First-principles data

According to PET-OMAD-S (machine-learned potential), white tin (Sn) (-1.6% uniaxial strain along [110]) has a mean atomic volume of 26.6 Å^3/atom. When unstrained Sn (I41/amd) is measured, the volume is 27.05 Å³/atom (diffraction).
At the PBE0 level, InGaP2 (P-4m2, No. 115) (on the lattice of InGaAs2) shows a calculated band-gap energy of 1.94 eV. When InGaP2 (phase not stated) is measured, the band gap is 1.83 eV (p-type).
According to DFT (r2SCAN), In3AlN4 (P3m1) has a formation energy from the elements of -0.39 eV atom⁻¹.
At the DFT (r2SCAN) level, B1 NbC shows an average DOS within approximately ±0.2 eV of the Fermi level of 0.363 states/eV per atom and a mean Fermi velocity ⟨vF⟩ of 8.254 10⁵ m/s.
At the DFT (PBE) level, Sr3CaSe4 (Cmmm, No. 65) (-2.4% biaxial strain in the (001) plane, other dimensions held) shows a mean nearest-neighbour (NN) spacing of 3.017 Å, a shortest Se nearest-neighbour distance of 2.977 Å and a longest Se–X distance (X = first-shell neighbor) of 3.125 Å.
At the DFT (r2SCAN) level, In3AlP3As (Amm2, No. 38) (at 3 GPa) shows an average DOS within approximately ±0.2 eV of the Fermi level of 0.461 states/eV per atom.
At the DFT (PBEsol) level, a two-dimensional (2D) nanosheet of WSeS (remark: doubtful) shows an ionization energy of 5.11 eV.
According to DFT (PBEsol), a two-dimensional (2D) nanosheet of TaWS3Se (+2% uniaxial strain in its plane, at right angles to a shortest lattice vector) has an in-plane strain perpendicular to the loading direction of -0.477 %.
According to PBEsol+SOC, ScP2S4I (P4/mmm, No. 123) (at 3 GPa) has an average DOS within approximately ±0.2 eV of the Fermi level of 0.281 states/eV per atom.
According to DFT (LDA), InAl2P3 (I-4m2, No. 119) has an isotropic shear modulus μ (Hill approximation) of 41.75 GPa, an aggregate Young's modulus Y (VRH) of 107.3 GPa, a C11 of 148.5 GPa, a C12 of 38.22 GPa and a C13 of 64.60 GPa.
According to rVV10, Ir4SiGe (P-6m2, No. 187) has a calculated band-gap energy of 0.00 eV.
According to PET-OMAD-S (machine-learned potential), a two-dimensional (2D) nanosheet of GeBi2Te4 (-0.5% uniaxial strain in its plane, at right angles to a shortest lattice vector) has a strain energy of 0.101 meV/atom and a σ2D (uniaxial, tensile positive) of -0.299 N/m.